Task: estimate the r2SCANh result for BiBrCa₄Te₂ (Cccm).
Answer: calculated electronic band gap 1.2 eV

Experimentally, PdSe2 (Pbca) has a volume of 21.20 Å³/atom (diffraction).
Q: What does DFT (r2SCAN) give for pyrite-type PdSe₂?
A: The V/N is 20 A^3/atom.

Task: estimate the DFT (r2SCAN) result for O₄SnSr₂ (P4₂/ncm) (+0.5% uniaxial strain along [001]).
Answer: median of the energy distribution of optical transitions 9.393 eV, strain energy per atom 0.166 meV per atom and applied uniaxial stress (σ > 0 for tension) 0.821 GPa

Q: What does CHGNet 0.3.0 (machine-learned potential) give for Se₄V₅ (I4/m)?
A: The polycrystalline shear modulus in the Voigt-Reuss-Hill approximation is 20.50 GPa, the Hill-averaged Young's modulus is 55.65 GPa, the elastic constant C11 is 84.02 GPa, the elastic constant C12 is 63.44 GPa, the elastic constant C13 is 48.27 GPa and the elastic constant C33 is 96.78 GPa.

Q: What does DFT-PBEsol give for PbZn5S5Se (P3m1)?
A: The lowest ω_opt(Γ) (< 0 if imaginary) is -27.61 cm⁻¹, the direction-averaged optical dielectric constant is 6.911 and the isotropically averaged refractive index n(λ → ∞) is 2.629.

Task: estimate the HSE06+D3(BJ) result for Cl₅Sb (P2₁/c) (at 3 GPa).
Answer: calculated electronic band gap 2.9 eV

Q: What does r2SCAN+SOC give for AuPt₂ (Fd3̄m)?
A: The formation energy is 0.2 eV per atom.

Task: estimate the hybrid DFT (HSE06) result for As₂BaCa₂OSr (I4mm).
Answer: V/N 26 A^3/atom

Task: estimate the hybrid DFT (HSE06) result for PtNi3O6 (R3) (remark: not the ground state).
Answer: largest local magnetic moment (spin contribution) 1.674 μ_B

Task: estimate the DFT-PBEsol result for BaCu₄Se₃ (Cmcm).
Answer: V/N 19 A^3/atom

Q: What does DFT (r2SCAN) give for As₂B₇N₂P₃ (R3m) (remark: doubtful: the gap is so narrow that the bands may be inverted)?
A: The hole effective mass mh* harmonically averaged over directions is 0.340 m_e.

Task: estimate the DFT (r2SCAN) result for MgFeO2 (Pmmm).
Answer: magnetization M 0.0 μ_B/atom